Q: What does r2SCAN+rVV10 give for Pu2OBr8 (Immm)?
A: The hole mass (along a) is 3.6 m_e, the hole mass (along b) is 15 m_e and the hole mass (along c) is 16 m_e.

Q: What does r2SCAN give for TiVGe (I4/mmm)?
A: The interband ε2 (0.5 eV) is 51, the interband ε2 (0.75 eV) is 40, the interband ε2 (1 eV) is 38, the interband ε2 (1.25 eV) is 32, the interband ε2 (1.5 eV) is 30 and the interband ε2 (2 eV) is 21.

Q: What does r2SCAN+rVV10 give for Sn4SbTe7 (P-3m1)?
A: The unscreened plasma energy of free electrons is 2.57 eV, the least unscreened plasma energy over polarisations is 2.13 eV, the lowest plasmon is 15.59 eV, the sunlight absorbed by an opaque piece is 45 %, the daylight through a 10 nm film is 15 % and the width of hyperbolic range is 0.00 eV.

Task: estimate the r2SCAN result for TmZn (Pm-3m).
Answer: volume 21.3 Å³ per atom
Experimentally, it has a volume of 21.70 Å³/atom (diffraction).

Task: estimate the r2SCAN result for Y6MgZn (I4/mmm).
Answer: mean Bader charge (Mg) -0.79 e and mean Bader charge (Zn) -1.82 e

Task: estimate the r2SCAN result for Ti3Zn4Al2 (C2/m).
Answer: elastic constant (C44) 93.0 GPa, elastic constant (C55) 80.3 GPa, elastic constant (C66) 89.2 GPa, elastic constant (C15) -6.7 GPa, elastic constant (C25) -2.3 GPa and elastic constant (C35) -13.5 GPa

Task: estimate the r2SCAN+rVV10 result for Na3NpSb3Se8 (R-3m).
Answer: nearest neighbours (Np–Se) 2.83 Å, nearest neighbours (Sb–Se) 2.87 Å and nearest neighbours (Na–Se) 2.99 Å

Task: estimate the r2SCAN+rVV10 result for C12H2AgCl2N4 (P2/c).
Answer: elastic constant (C46) -0.3 GPa

Q: What does r2SCAN give for orthorhombic MgGeN2 (Pna21)?
A: The electrons per atom (filled shells, Ge 4s) is 1.0, the band centre from the valence band top (filled shells, Ge 4s) is -10.24 eV, the electrons per atom (filled shells, Ge 4p) is 1.2, the band centre from the valence band top (filled shells, Ge 4p) is -3.80 eV, the electrons per atom (filled shells, N 2p) is 4.6 and the band centre from the valence band top (filled shells, N 2p) is -2.20 eV.

Task: estimate the r2SCAN result for LaLuNi2Al4 (Amm2).
Answer: plasma frequency 3.60 eV, rms Fermi velocity 4.36 ×10⁵ m/s, resistivity times mean free path 18.2 ×10⁻¹⁶ Ω m², lowest plasma frequency 2.81 eV, highest plasma frequency 4.24 eV and resistivity times mean free path along best axis 13.0 ×10⁻¹⁶ Ω m²

Task: estimate the r2SCAN+rVV10 result for C20H22Mo2N2O8 (P-1).
Answer: electrons per atom (filled shells, C 2p) 2.5, band centre from the valence band top (filled shells, C 2p) -6.54 eV, electrons per atom (filled shells, O 2p) 4.7 and band centre from the valence band top (filled shells, O 2p) -5.65 eV

Task: estimate the r2SCAN+rVV10 result for BiIn3S6 (P21/m).
Answer: elastic constant (C46) -3.2 GPa

Q: What does r2SCAN give for Zr4As3P (P-3m1)?
A: The theoretical band gap is 0.00 eV.

Q: What does r2SCAN give for Sc6Co2Ge (Immm)?
A: The absorption of a small sphere in water (400 to 700 nm) is 14 μm²/μm³ and the absorption of a small sphere in water (700 to 1350 nm) is 4.6 μm²/μm³.

Task: estimate the r2SCAN result for RaZnCm2S5 (I4/mcm).
Answer: band centre from the valence band top (filled shells, S 3p) -2.19 eV

Task: estimate the r2SCAN result for Mg4NiAg (P4/mmm).
Answer: permittivity at 633 nm (ε1) -8.8 and permittivity at 633 nm (ε2) 27

Q: What does r2SCAN give for PtZnSi (Pnma)?
A: The width of hyperbolic range is 0.00 eV and the mean interband ε2 from 800 to 2500 nm is 41.

Task: estimate the r2SCAN result for Cr2Ni5Ru (Immm).
Answer: permittivity at 633 nm (ε1) -6.7 and permittivity at 633 nm (ε2) 31

Q: What does r2SCAN give for Sc2ZnC (P63/mmc)?
A: The volume is 17.0 Å³ per atom.

Task: estimate the r2SCAN result for BaAl2Ti2O8 (P-3).
Answer: gap slope with pressure 16.1 meV/GPa, theoretical gap slope with log volume -1.22 eV, theoretical least direct gap slope with log volume -1.26 eV and hydrostatic bulk modulus 76.3 GPa

Q: What does r2SCAN give for YRu2Sb2 (I4/mmm)?
A: The bulk modulus is 128 GPa.

Q: What does r2SCAN+rVV10 shifted to the HSE06 gap give for Lu(OH)2Br (P21/m)?
A: The onset of direct absorption at 1 per μm is 5.74 eV, the theoretical onset above band gap is 0.37 eV, the onset of direct absorption at 10 per μm is 6.18 eV, the direct absorption at 589 nm is 0.00 per μm and the efficiency of an ideal solar cell 0.5 μm thick by direct absorption is 0.0 %.

Q: What does r2SCAN give for EuAl3CmO7 (Cmm2)?
A: The nearest neighbours (Al–O) is 1.73 Å, the nearest neighbours (Cm–O) is 2.34 Å and the nearest neighbours (Eu–O) is 2.53 Å.

Task: estimate the r2SCAN result for CaCu3O4 (Pm-3n).
Answer: nearest neighbours (Cu–O) 1.96 Å and nearest neighbours (Ca–O) 2.40 Å